DFT (r2SCAN) gives Cu₂GaScS₄ in I4̄2m an enthalpy of formation of -1.0 eV per atom.
DFT-PBEsol gives CuAgSn₂N₂O₂ in Pm a density of states within about 0.2 eV of the Fermi energy of 0.061 states/eV per atom.
DFT (r2SCAN) predicts that Li₃Tl in Fm3̄m (at 1.5 gigapascals) has a wavenumber of the lowest-lying optical phonon at the Brillouin zone centre (negative if imaginary) of 198.2 cm⁻¹.
MACE-MPA-0 (machine-learned potential) gives Mg2PdO4 in Cmmm a compression modulus of 103 GPa.
PET-OMAD-S (machine-learned potential) predicts that Al₄BP₅ in R3m has a wavenumber of the lowest-lying optical phonon at the Brillouin zone centre (negative if imaginary) of 70.29 cm⁻¹.
DFT-PBEsol gives GaAlS2 in Pnma a compression modulus of 38 GPa.
DFT (r2SCAN) gives Ba₃SrZn₄O₈ in Pm an ε_s of 18.
SG4 gives BaInN in P4/nmm a density of states within about 0.4 eV of the Fermi energy of 0.241 states/eV per atom.
EAM (force field) predicts that L1₂-ordered Pd₃Ag (ε_biax = -1.5% in the (001) plane) has an energy difference ΔE with respect to the unstrained lattice of 2.912 meV atom⁻¹ and a mean in-plane stress (negative in compression) of -2.138 GPa.
DFT (LDA) predicts that 1T-VSe2 in P-3m1 (+1.5% shear strain between [1-100] and [11-20]) has a density of states within about 0.2 eV of the Fermi energy of 0.737 states/eV per atom, an average band velocity magnitude at E_F of 3.262 10⁵ m/s, a spin polarization P close to the Fermi level of 0.89 % and a maximum site-projected spin moment of 0.155 μ_B.
hybrid DFT (HSE06) gives In2AlGaSe4 in I-42m an enthalpy of formation of -0.7 eV per atom.
BLYP predicts that PdNiSi₂ in Pmm2 has an enthalpy of formation of -0.2 eV per atom.
hybrid DFT (HSE06) gives ReFeB₂ in Amm2 a magnetization M of 0.8 μB per atom.
MGGAC gives Ca₂CuO₂Br in R3̄m an electron effective mass of 1.07 m_0.
hybrid DFT (HSE06) gives CdPb₃S₃Se in R3m an enthalpy of formation of -0.6 eV per atom.
DFT-PBEsol predicts that Nb₃MoCN₂ in Immm has a volume per atom of 12 Å3/atom.
HSEsol gives AlB₂PAs₂ in Imm2 (+2.4% uniaxial deformation along [010]) a calculated direct band gap of 1.827 eV.
r2SCAN+D3(BJ)-ATM gives Sr₃CaN₂F₂ in R3̄m (remark: doubtful: it includes the strain energy of another functional's geometry) an enthalpy of formation of -2.2 eV per atom.
DFT-PBEsol gives Eu4Pt in P2/m a longitudinal wave velocity of the polycrystalline aggregate of 2.103 km/s, a S-wave velocity of the polycrystalline material of 1.146 km/s and a Θ_D (elastic) of 115.8 K.
r2SCAN+D3(BJ) predicts that TiAu₂ in I4/mmm (ε_biax = +2.4% in the (100) plane, all other strains zero) has a magnetization M of 0.2 μB per atom.
DFT (r2SCAN) predicts that CrAg3Te4 in P-43m has an enthalpy of formation of -0.1 eV per atom.
MGGAC predicts that Zn2Cu in P4/nmm (-1.2% biaxial strain in the (001) plane) has a calculated band gap of 0.0 eV.
DFT-PBEsol predicts that Ti₄AsInN₂ in P6̄m2 has an elastic modulus C33 of 302.7 GPa, an elastic modulus C44 of 120.9 GPa, a Poisson's ratio from the Hill-averaged bulk and shear moduli of 0.237, a longitudinal wave velocity of the polycrystalline aggregate of 6.905 km/s, a S-wave velocity of the polycrystalline material of 4.054 km/s and a Θ_D (elastic) of 564.5 K.
DFT (r2SCAN) gives aluminum niobate in Cmmm a volume per atom of 10 Å3/atom.
DFT-PBEsol gives Ta₂Rh in I4/mcm a density of states within about 0.2 eV of the Fermi energy of 0.710 states/eV per atom, an arithmetic mean of the Voigt and Reuss shear moduli of 77.76 GPa, a VRH-averaged elastic modulus E of 210.8 GPa, an elastic modulus C11 of 356.8 GPa, an elastic modulus C12 of 213.0 GPa and an elastic modulus C13 of 153.3 GPa.
rVV10 gives Ti₂WC₂ in R3m (remark: doubtful: it includes the strain energy of another functional's geometry) an enthalpy of formation of -0.6 eV per atom.
DFT (r2SCAN) predicts that Ti₃Au in Cmcm has a volume per atom of 17 Å3/atom. Experiment gives Ti3Au (Pm-3m) a volume of 17.83 Å³/atom (diffraction).
HLE17 gives ScTe in P63/mmc (at 3 GPa) a density of states within about 0.2 eV of the Fermi energy of 0.733 states/eV per atom.
r2SCAN0 predicts that Ga₄AlBSb₆ in P3m1 (remark: doubtful) has a calculated band gap of 0.3 eV.
DFT (r2SCAN) predicts that Ge₂SiC in Pmm2 (ε_biax = +3% in the (001) plane) (remark: doubtful: the k-mesh, or the interpolation on it, may be too coarse) has an energy difference ΔE with respect to the unstrained lattice of 17.75 meV atom⁻¹ and a mean in-plane stress (negative in compression) of 5.228 GPa.
PET-MAD-S 1.6 (machine-learned potential) predicts that SrAlGaPo₄ in I222 has an arithmetic mean of the Voigt and Reuss shear moduli of 13.55 GPa, a VRH-averaged elastic modulus E of 34.47 GPa, a frequency of the highest optical mode at Γ in the computed cell of 299.6 cm⁻¹, a ΔH_mix relative to SrAl₂Po₄ (I422) and SrGa₂Po₄ (I422) of 1.504 meV atom⁻¹, a Poisson's ratio from the Hill-averaged bulk and shear moduli of 0.272 and a longitudinal wave velocity of the polycrystalline aggregate of 2.535 km/s.
DFT-PBEsol predicts that barium zirconate in Imma (same cell size and shape as SrZrO₃) has a calculated direct band gap of 3.455 eV. Experimentally, unstrained BaZrO3 (cubic perovskite, Pm-3m) has a smallest direct gap of 4.86 eV (UV-visible transmittance).